DFT results

Within mBJ, ZnBeSe2 [P-4m2, tetragonal] (+2% uniaxial strain along [001], other dimensions held) is found to have a calculated lowest direct band-gap energy E_dir of 3.548 eV. Within DFT-HSE06, Al3BP4 [P-4m2, tetragonal] (on the lattice of Ga3BP4) is found to have a calculated lowest direct band-gap energy E_dir of 1.684 eV. MgZnO2 [Cmmm] was studied in r2SCAN0, where its calculated lowest direct band-gap energy E_dir equals 4.813 eV. Experiment gives MgZnO2 (alloy, P63mc) a band gap of 4.5 eV (film). YNaPoTe [R-3m, rhombohedral] was studied in DSH, where its calculated lowest direct band-gap energy E_dir equals 2.885 eV. Within DFT-HSE06, Al2GaB2N5 [Cm, monoclinic] is found to have a calculated lowest direct band-gap energy E_dir of 4.313 eV. Within HISS, SnHgAg2S4 [I-42m, tetragonal] (+0.5% uniaxial strain along [001]) is found to have a calculated lowest direct band-gap energy E_dir of 1.551 eV, a strain energy of 0.065 meV per atom and a uniaxial stress (tension positive) of 0.171 GPa. In experiments on unstrained SnHgAg2S4 (wurtzite-stannite, Pmn21), the band gap is 1.32 eV. Within DFT (LDA), CdRb2O2 [Ibam, orthorhombic] is found to have a calculated lowest direct band-gap energy E_dir of 1.227 eV. Zn2MgSeTe2 [P3m1, trigonal] (+2.4% uniaxial strain along [0001]) was studied in SCAN0, where its calculated lowest direct band-gap energy E_dir equals 2.240 eV. Within M06-2X, In4CdP4Se [R3m, rhombohedral] is found to have a calculated lowest direct band-gap energy E_dir of 3.589 eV. Within DSH+SOC, Hg2Cd4Se2TeS3 [C2, monoclinic] (at 6 GPa) is found to have a calculated lowest direct band-gap energy E_dir of 1.430 eV. Within evGW@r2SCAN, SrSnSe2 [R-3m] is found to have a calculated lowest direct band-gap energy E_dir of 1.736 eV. tetragonal rutile stannic oxide (+1.5% biaxial strain in the (100) plane) was studied in DFT-HSE06, where its calculated lowest direct band-gap energy E_dir equals 2.619 eV. As measured, unstrained SnO2 (P42/mnm) has a band gap of 3.6 eV (bulk).